When Heusler HfCo2Sn [Fm-3m] is calculated with PBEsol+SOC, the magnetic moment per atom is 0.5 Bohr magnetons per atom. As measured, HfCo2Sn (Fm-3m) has a saturation moment per atom of 0.5025 μB (polycrystal, SQUID magnetometry).
We ran DFT-PBEsol on SrPd2Al3 [P6/mmm] and found that its softest optical mode frequency at q = 0 (negative if unstable) is 95.97 1/cm.
When NaMgSb [F-43m] is calculated with DFT-r2SCAN, the V/N is 28 Å³ per atom. Measurements on NaMgSb (P4/nmm) find a volume of 27.57 Å³/atom (diffraction).
When CaMgSbH [P4/nmm] (on the lattice of CaMgBiH) is calculated with LDA+SOC (remark: doubtful: the gap is so narrow that the bands may be crossed or inverted), the calculated smallest valence-to-conduction band gap at the same k-point is 0.943 eV.
When potassium trichloride [R-3m] is calculated with DFT-r2SCAN, the V/N is 39 Å³ per atom.
We ran mBJ on Na2CuPS4 [I-42m] and found that its calculated smallest valence-to-conduction band gap at the same k-point is 2.235 eV.
When ordered Ge0.3Si0.7 [R3m] (+1.5% biaxial strain in the (0001) plane) is calculated with Tersoff (force field), the V/N is 21 Å³ per atom.
We ran r2SCAN+D3(BJ)-ATM+SOC on β-gold monoselenide [C2/m] (+0.5% uniaxial strain along [001]) and found that its V/N is 24 Å³ per atom. In the lab, unstrained AuSe (C2/m) shows a volume of 23.02 Å³/atom (diffraction).
We ran LAK on Mo2Ru4AgAl [R-3m] and found that its electronic density of states near the Fermi level (within about 0.2 eV) is 0.278 states/eV per atom.
When TaMo3S4Se4 [P3m1] is calculated with DFT (LDA), the electronic density of states near the Fermi level (within about 0.4 eV) is 0.224 states/eV per atom.
We ran r2SCAN+SOC on Ir5RhSi4 [C2/m] (+3.6% biaxial strain in the (001) plane, other dimensions held) and found that its calculated VBM–CBM gap is 0.0 eV.
When Bi3AsS6 [R3m] is calculated with rVV10, the electron effective mass is 0.31 mₑ.
When lanthanum nickel borocarbide [I4/mmm] is calculated with vdW-DF, the electronic density of states near the Fermi level (within about 0.2 eV) is 0.378 states/eV per atom.
We ran DFT (LDA) on Mg3La3Cu2AuZn3 [Imm2] (remark: doubtful: it includes the strain energy of another functional's geometry) and found that its ΔEf is -0.3 eV atom⁻¹.
When Ti2CrMn2Fe [C2/m] (on the lattice of Zr2CrMn2Fe) is calculated with r2SCAN+rVV10 (remark: doubtful), the magnetic moment per atom is 1.2 Bohr magnetons per atom.
We ran B1WC on cesium sodium iron chloride double perovskite (+1.5% shear strain between [001] and [110]) and found that its magnetic moment per atom is 0.5 Bohr magnetons per atom.
We ran DFT-PBEsol on ScCuSi [P63/mmc] and found that its electronic density of states near the Fermi level (within about 0.2 eV) is 0.470 states/eV per atom, its GH is 73.27 GPa, its E_VRH is 181.3 GPa, its elastic tensor component C11 is 260.1 GPa, its elastic tensor component C12 is 82.14 GPa and its elastic tensor component C13 is 74.72 GPa.
We ran DFT-r2SCAN on Sn3Si2 [Imm2] and found that its maximum first-shell Si–neighbour separation r_max is 2.627 Å.
When GePTe3 [R-3] (-3% biaxial strain in the (0001) plane) is calculated with PET-OMAD-S+D3(BJ) (machine-learned potential) (remark: without LO-TO splitting), the highest optical phonon frequency at Γ is 292 1/cm.
We ran DFT-HSE06 on BeOsSi [I4mm] and found that its calculated smallest valence-to-conduction band gap at the same k-point is 2.407 eV and its hole eff. mass (directional harmonic avg.) is 0.295 mₑ.
We ran AM05 on Ti3NbN [Pm-3m] and found that its electronic density of states near the Fermi level (within about 0.4 eV) is 0.692 states/eV per atom.
We ran DFT-r2SCAN on Ag5AuZn4 [C2] and found that its ΔEf is -0.1 eV atom⁻¹.
When perovskite YRuO3 (+1.6% biaxial strain in the (010) plane) is calculated with PBEsol+DMFT, the largest lasting magnetic moment of any d shell in the paramagnetic regime is 0.793 μ_B, the largest instantaneous d-shell magnetic moment is 1.417 μ_B and the m*/m_band is 3.187.
We ran DFT-r2SCAN on NaAuHPS4 [P1] (remark: doubtful) and found that its electron effective mass is 1.26 mₑ.
When HgZn4Se4Te [Imm2] is calculated with r2SCAN+SOC, the hole eff. mass (directional harmonic avg.) is 0.186 mₑ.
We ran r2SCAN+rVV10 on CaHfN2 [I41/amd] and found that its ΔEf is -1.8 eV atom⁻¹.
We ran optPBE-vdW on ordered Mg0.25Cd0.25Zn0.5Te0.25S0.75 [Cm] and found that its V/N is 25 Å³ per atom.
When ScCuTe2 [R3m] is calculated with DFT-PBEsol, the softest optical mode frequency at q = 0 (negative if unstable) is 69.14 1/cm.
We ran AM05 on A15 V3Sb and found that its electronic density of states near the Fermi level (within about 0.2 eV) is 0.668 states/eV per atom.
When NbNiGe [I4/mmm] is calculated with PET-OMat-S (machine-learned potential), the V/N is 15 Å³ per atom.
When LiZnSH [R-3m] is calculated with PET-MAD-S 1.6 (machine-learned potential), the V/N is 14 Å³ per atom.
We ran PBEsol on HSE06 bands + SOC on GaAlP2 [P3m1] (+1% uniaxial strain along [11-20]) (remark: doubtful) and found that its longitudinal hole mobility μh (along the stress, T = 300 K) is 135.9 cm²/(V s).